Computed values

Q: What does r2SCAN give for GaNi$_3$ [Pm$\bar{3}$m] (remark: without LO-TO splitting)?
A: The maximum zone-center phonon frequency (no LO-TO splitting) is 289 cm-1.

Task: estimate the SG4 result for Al$_4$GaN$_2$P$_3$ [I$\bar{4}$m2] (+0.8% biaxial strain in the (001) plane) (remark: without LO-TO splitting).
Answer: maximum zone-center phonon frequency (no LO-TO splitting) 566 cm-1

Q: What does PET-OMat-S+D3(BJ) (machine-learned potential) give for S [P3221] (+1.2% shear strain between [1-100] and [11-20]) (remark: without LO-TO splitting)?
A: The maximum zone-center phonon frequency (no LO-TO splitting) is 494 cm-1.
When unstrained S (Fddd) is measured, the highest zone-centre phonon is 476.8 cm⁻¹ (vibrational spectroscopy below 20 K).

Q: What does MACE-MPA-0 (machine-learned potential) give for Mg$_3$O$_7$Zn$_4$ [R3m] (remark: without LO-TO splitting)?
A: The maximum zone-center phonon frequency (no LO-TO splitting) is 573 cm-1.

Task: estimate the PET-MAD-S 1.6 (machine-learned potential) result for GaAl6N3P4 [R3m] (remark: without LO-TO splitting).
Answer: maximum zone-center phonon frequency (no LO-TO splitting) 727 cm-1

Task: estimate the LDA result for BaBiHMg [P4/nmm] (remark: without LO-TO splitting).
Answer: maximum zone-center phonon frequency (no LO-TO splitting) 777 cm-1

Task: estimate the HSE06 result for AlAs$_3$In$_3$Sb [Pmm2] (at 2 GPa) (remark: without LO-TO splitting).
Answer: maximum zone-center phonon frequency (no LO-TO splitting) 353 cm-1

Task: estimate the PBEsol result for ScLaPt2Al2 [P-3m1] (at 12 GPa) (remark: without LO-TO splitting).
Answer: maximum zone-center phonon frequency (no LO-TO splitting) 366 cm-1

Q: What does r2SCAN give for SSe$_3$Sn$_4$ [R$\bar{3}$m] (remark: without LO-TO splitting)?
A: The maximum zone-center phonon frequency (no LO-TO splitting) is 200 cm-1.

Q: What does PBEsol give for cubic NZr (+4.5% shear strain between [001] and [110]) (remark: without LO-TO splitting)?
A: The maximum zone-center phonon frequency (no LO-TO splitting) is 503 cm-1.

Task: estimate the PET-OMAD-S+D3(BJ) (machine-learned potential) result for Hg$_3$Mg$_2$Se$_3$Te$_2$ [R3m] (remark: without LO-TO splitting).
Answer: maximum zone-center phonon frequency (no LO-TO splitting) 311 cm-1

Task: estimate the r2SCAN result for AgAlO$_2$ [Pna2$_1$] (-2.4% biaxial strain in the (001) plane) (remark: without LO-TO splitting).
Answer: maximum zone-center phonon frequency (no LO-TO splitting) 879 cm-1
Experimentally, unstrained AgAlO2 (3-layer polytype, R-3m) has a highest zone-centre phonon of 711 cm⁻¹ (powder, Raman).